Computed values

compound	space group	case	functional	remark	result	experiment
rhombohedral IrPt	R-3m	-	HSE06	-	density of states within about 0.2 eV of the Fermi level 0.883 states/eV per atom; mean Fermi velocity 6.904 10⁵ m/s	-
CsInTe	Cmcm	-	optB88-vdW	-	density of states within about 0.2 eV of the Fermi level 0.102 states/eV per atom	-
orthorhombic AgAu5Cu	Imm2	-	AM05	-	density of states within about 0.2 eV of the Fermi level 0.261 states/eV per atom	-
trigonal Ti6In2O	P-3m1	P-3m1 symmetry prior to optimization	SCAN	-	density of states within about 0.2 eV of the Fermi level 0.972 states/eV per atom	-
Pd3S	Cmcm	+1% biaxial strain in the (010) plane	PBEsol	-	density of states within about 0.2 eV of the Fermi level 0.400 states/eV per atom; energy relative to the unstrained cell 1.682 meV/atom; mean in-plane stress, positive in tension 1.709 GPa	-
orthorhombic WCu	Pmma	cell parameters taken from WIr	PBEsol	-	density of states within about 0.2 eV of the Fermi level 0.666 states/eV per atom; mean Fermi velocity 4.349 10⁵ m/s	-
tetragonal Rh3Ir5	I-4m2	cell parameters taken from Rh3Pt5	PBEsol	-	density of states within about 0.2 eV of the Fermi level 1.111 states/eV per atom	-
Mg4LaAl3	P4/mmm	on the lattice of Mg4LaGa3	vdW-DF-C09	-	density of states within about 0.2 eV of the Fermi level 0.375 states/eV per atom	-
cubic Mn4N	Pm-3m	+1.6% axial strain along [111] at fixed cross-section	PBEsol	doubtful	density of states within about 0.2 eV of the Fermi level 0.986 states/eV per atom; spin polarisation near the Fermi level 58.55 %; largest spin moment on one atom 3.119 μB; energy relative to the unstrained cell 3.407 meV/atom; uniaxial stress, positive in tension 6.636 GPa	unstrained Mn4N (Pm-3m): ordered moment = 0.9 μB (for Mn, face-centre site)
tetragonal TaPt2Ni	I4/mmm	-	PBEsol	-	density of states within about 0.2 eV of the Fermi level 0.416 states/eV per atom; mean Fermi velocity 4.907 10⁵ m/s	-
trigonal HfZrTaS6	P3m1	cell parameters taken from HfZrTaSe6	v2-sregTM	-	density of states within about 0.2 eV of the Fermi level 0.327 states/eV per atom	-
cubic Fe3Ge	Fm-3m	+1.5% [111] uniaxial strain	WC	-	density of states within about 0.2 eV of the Fermi level 0.750 states/eV per atom; mean Fermi velocity 2.858 10⁵ m/s; spin polarisation near the Fermi level -21.77 %; largest spin moment on one atom 2.560 μB; energy relative to the unstrained cell 2.608 meV/atom; uniaxial stress, positive in tension 4.866 GPa	unstrained Fe3Ge (Pm-3m): ordered moment = 2.2 μB (for Fe, magnetization and Mossbauer spectroscopy)
hexagonal Li2PbSnO4	P-6m2	-	r2SCAN	-	density of states within about 0.2 eV of the Fermi level 0.138 states/eV per atom	-
hexagonal ordered Zr1.5Ti1.5Pb	P-6m2	-	r2SCAN-L	-	density of states within about 0.2 eV of the Fermi level 1.078 states/eV per atom	-
orthorhombic FeCo4Pd2Pt3	Pmm2	5 GPa	r2SCAN	-	density of states within about 0.2 eV of the Fermi level 0.691 states/eV per atom; spin polarisation near the Fermi level -55.33 %; largest spin moment on one atom 3.205 μB	-
VCrPt6	P4/mmm	-1.5% biaxial strain in the (001) plane	r2SCAN	-	density of states within about 0.2 eV of the Fermi level 0.907 states/eV per atom; spin polarisation near the Fermi level 45.01 %; largest spin moment on one atom 3.324 μB; energy relative to the unstrained cell 7.934 meV/atom; mean in-plane stress, positive in tension -6.051 GPa	-